Q: What does HSE06@PBE give for a Se dopant on a F site (Se<sub>F</sub>) in BaCaF<sub>2</sub>Cl<sub>2</sub> (P4mm, #99) (1 in 8)?
A: The calculated max. energy gap near E<sub>F</sub> is 2.897 eV, the calculated HOMO-LUMO energy gap ΔE<sub>HL</sub> is 1.670 eV, the net μ<sub>spin</sub> per cell is 1 Bohr magnetons and the maximum site-projected spin moment is 0.309 Bohr magnetons.

Q: What does DFT (PBEsol) give for K<sub>2</sub>NaGaAs<sub>2</sub> (C2/c, #15)?
A: The calculated max. energy gap near E<sub>F</sub> is 0.896 eV and the calculated HOMO-LUMO energy gap ΔE<sub>HL</sub> is 0.896 eV.

Task: estimate the DFT (PBE) result for a neutral vacant In site (Va<sub>In</sub>) in rh-In<sub>2</sub>O<sub>3</sub> (30-atom cell).
Answer: calculated max. energy gap near E<sub>F</sub> 0.867 eV and calculated HOMO-LUMO energy gap ΔE<sub>HL</sub> 0.000 eV
Experiment gives undoped In2O3 (corundum (α), R-3c) an optical gap of 3.7 eV.

Q: What does DFT (r2SCAN) give for a neutral vacant Sb site (Va<sub>Sb</sub>) (site 2 of 2) in Al<sub>4</sub>PAsSb<sub>2</sub> (P1, #1) (32-atom cell) (remark: doubtful: the moment doesn't fit the electron count, so bands are partly filled on this k-mesh)?
A: The calculated max. energy gap near E<sub>F</sub> is 0.461 eV and the calculated HOMO-LUMO energy gap ΔE<sub>HL</sub> is 0.000 eV.

Q: What does r2SCAN+rVV10 give for a neutral vacant Se site (Va<sub>Se</sub>) in alpha-GeSe (Pnma, #62) (32-atom cell)?
A: The calculated max. energy gap near E<sub>F</sub> is 0.750 eV and the calculated HOMO-LUMO energy gap ΔE<sub>HL</sub> is 0.750 eV.
Measurements on undoped GeSe (orthorhombic, Pnma) find a band gap of 1.16 eV.

Task: estimate the HSE06+D3(BJ) result for a Zr dopant on a Hf site (Zr<sub>Hf</sub>) in 1T-HfS<sub>2</sub> (1 in 9).
Answer: calculated max. energy gap near E<sub>F</sub> 1.605 eV and calculated HOMO-LUMO energy gap ΔE<sub>HL</sub> 1.605 eV
In the lab, undoped HfS2 (1T layered, P-3m1) shows a band gap of 2.0 eV.

Q: What does HSE06@PBE give for a neutral Ge-on-Si antisite (Ge<sub>Si</sub>) (site 1 of 2) in Si<sub>2</sub>GeN<sub>4</sub> (P2<sub>1</sub>/m, #11) (28-atom cell)?
A: The calculated max. energy gap near E<sub>F</sub> is 5.268 eV and the calculated HOMO-LUMO energy gap ΔE<sub>HL</sub> is 5.268 eV.

Task: estimate the DFT (PBEsol) result for a neutral vacant Sc site (Va<sub>Sc</sub>) (site 1 of 2) in Sc<sub>2</sub>GaAl<sub>3</sub>N<sub>6</sub> (Cm, #8) (36-atom cell) (remark: doubtful).
Answer: calculated max. energy gap near E<sub>F</sub> 2.067 eV and calculated HOMO-LUMO energy gap ΔE<sub>HL</sub> 0.131 eV

Q: What does GFN1-xTB (tight binding) give for GeSi2 (Cm)?
A: The calculated max. energy gap near E<sub>F</sub> is 0.288 eV and the calculated HOMO-LUMO energy gap ΔE<sub>HL</sub> is 0.288 eV.

Q: What does DFT-LDA give for LiCl (Immm, #71) (under +1.5% of biaxial strain in the (110) plane)?
A: The calculated max. energy gap near E<sub>F</sub> is 6.045 eV and the calculated HOMO-LUMO energy gap ΔE<sub>HL</sub> is 6.045 eV.
Measurements on unstrained LiCl (phase not stated) find a band gap of 9.4 eV (minimum gap).

Q: What does DFT (PBEsol) give for a neutral interstitial Cu atom (Cu<sub>i</sub>) in wurtzite GaN (P6<sub>3</sub>mc, #186) (36-atom cell)?
A: The calculated max. energy gap near E<sub>F</sub> is 1.416 eV and the calculated HOMO-LUMO energy gap ΔE<sub>HL</sub> is 0.000 eV.
In the lab, undoped GaN (P63mc) shows a band gap of 3.34 eV.

Task: estimate the DFT (PBE) result for a neutral vacant Si site (Va<sub>Si</sub>) in α-quartz SiO<sub>2</sub> (P3<sub>2</sub>21, #154) (27-atom cell).
Answer: calculated max. energy gap near E<sub>F</sub> 4.133 eV and calculated HOMO-LUMO energy gap ΔE<sub>HL</sub> 0.256 eV
As measured, undoped SiO2 (quartz, P3121) has a band gap of 9.0 eV (approximate).

Q: What does PBE0 give for a Hg dopant on an Al site (Hg<sub>Al</sub>) (site 3 of 5) in ordered Sc<sub>0.125</sub>Al<sub>0.875</sub>N (Cm, #8) (14.3% Hg)?
A: The calculated max. energy gap near E<sub>F</sub> is 2.457 eV, the calculated HOMO-LUMO energy gap ΔE<sub>HL</sub> is 0.000 eV, the net μ<sub>spin</sub> per cell is 1 Bohr magnetons and the maximum site-projected spin moment is 0.224 Bohr magnetons.

Q: What does DFT (r2SCAN) give for Sc4InN5 (Immm)?
A: The calculated max. energy gap near E<sub>F</sub> is 1.005 eV and the calculated HOMO-LUMO energy gap ΔE<sub>HL</sub> is 1.005 eV.

Task: estimate the r2SCAN0 result for a Co dopant on a Ru site (Co<sub>Ru</sub>) (next to 6 Ge, 6 Ru and 1 Si) in ordered RuGe<sub>0.75</sub>Si<sub>0.25</sub> (R3, #146) (1 in 16) (remark: doubtful).
Answer: calculated max. energy gap near E<sub>F</sub> 0.572 eV and calculated HOMO-LUMO energy gap ΔE<sub>HL</sub> 0.000 eV

Q: What does DFT-LDA give for a neutral O self-interstitial (O<sub>i</sub>) in PbWO<sub>4</sub> (C2/c, #15) (24-atom cell)?
A: The calculated max. energy gap near E<sub>F</sub> is 1.813 eV and the calculated HOMO-LUMO energy gap ΔE<sub>HL</sub> is 0.605 eV.
In experiments on undoped PbWO4 (scheelite, I41/a), the band gap is 3.9 eV.